DFT results

With HSE06, we obtain for K2Li4SbAs (space group Pmm2) a calculated smallest direct gap of 1.294 eV and a median energy of the optical transitions of 4.321 eV. Calculations on intermetallic VNb₅Sn₂ (space group P4̄m2, #115) with rSCAN (remark: doubtful: the cells may differ in a second way, such as a distortion that only some of them made, so their differences needn't come from the stated change) yield a density of states within about 0.2 eV of the Fermi level of 1.421 states/eV per atom. Calculations on ReMo2PtTe8 (space group P2/m) with rev-vdW-DF2+SOC yield a density of states within about 0.4 eV of the Fermi level of 0.783 states/eV per atom. With PBEsol, we obtain for lead oxide (PbO₂) (space group I4₁/amd, #141) (+3% (100) biaxial strain, out-of-plane dimension fixed) a density of states within about 0.2 eV of the Fermi level of 0.731 states/eV per atom, an energy relative to the unstrained cell of 20.39 meV/atom and a mean in-plane stress, positive in tension of 6.159 GPa. Calculations on In₂S₂Te (space group Immm, #71) with r²SCAN yield a calculated band gap of 0.00 eV. With PET-OMat-S (machine-learned potential), we obtain for intermetallic Pd₈Sn₃Pb (space group Pm, #6) (-2% uniaxial strain parallel to [100]) an energy relative to the unstrained cell of 1.343 meV/atom and a uniaxial stress, positive in tension of -1.305 GPa. With PBEsol, we obtain for tantalum nickel arsenide (Ta₂NiAs) (space group P2₁/m, #11) a volume of 15.0 Å³ per atom. With PBEsol, we obtain for intermetallic Fe₃PtPd₂Ni₂ (space group Amm2, #38) (biaxially strained by +0.5% in the (010) plane) a longest distance from Fe to its first shell of neighbours of 2.767 Å. Calculations on In₄NPAs₂ (space group P4̄m2, #115) with PET-MAD-S 1.6 (machine-learned potential) yield a bulk modulus of 72 GPa. Calculations on GeSi7 (space group R-3m) (+1.6% biaxial strain in the (0001) plane) with GFN1-xTB (tight binding) yield a volume of 23.9 Å³ per atom. When unstrained C10H12N2O8S2 (P-1) is measured, the volume is 10.53 Å³/atom (diffraction). Calculations on C₁₀H₁₂N₂O₈S₂ (space group P1̄, #2) (biaxially strained by -2% in the (001) plane) with r2SCAN+D3(BJ) yield a volume of 9.9 Å³ per atom. Experimentally, AgAlO2 (Pna21) has a = 5.431, b = 6.98, c = 5.375 Å (diffraction, on the paper's own axes). Calculations on β-AgAlO₂ (+1.5% uniaxial strain parallel to [010]) with r²SCAN yield a lattice constant a of 5.359 Å, a lattice constant b of 7.073 Å, a lattice constant c of 5.388 Å, a density of 5.426 g/cm³, a mean distance to the nearest neighbour of 1.910 Å and a shortest distance from Al to its first shell of neighbours of 1.756 Å. Calculations on manganese iridium silicide (MnIr₂Si) (space group Fm3̄m, #225) with PBEsol (remark: doubtful: the cell is unstable against strain in DFT) yield an elastic constant C11 of 219.7 GPa, an elastic constant C12 of 299.0 GPa and an elastic constant C44 of 101.6 GPa. With PBEsol, we obtain for intermetallic Ni₆Cu₂Zn (space group Fmmm, #69) (remark: without LO-TO splitting) a top optical phonon of 271 cm⁻¹. Calculations on titanium vanadium nitride (TiVN₂) (space group R3̄m, #166) (uniaxially strained by +2.4% along [112̄0], zero transverse strain) with MS-PBEl yield a density of states within about 0.2 eV of the Fermi level of 0.541 states/eV per atom and a mean Fermi velocity of 4.558 10⁵ m/s. Calculations on intermetallic Fe₅CoZn₂ (space group Pbam, #55) with r²SCAN yield a density of 8.139 g/cm³, a mean distance to the nearest neighbour of 2.539 Å, a lattice constant a of 5.108 Å, a lattice constant b of 10.22 Å, a lattice constant c of 3.666 Å and a mean distance from the Zn site to its 12 nearest neighbours of 2.567 Å.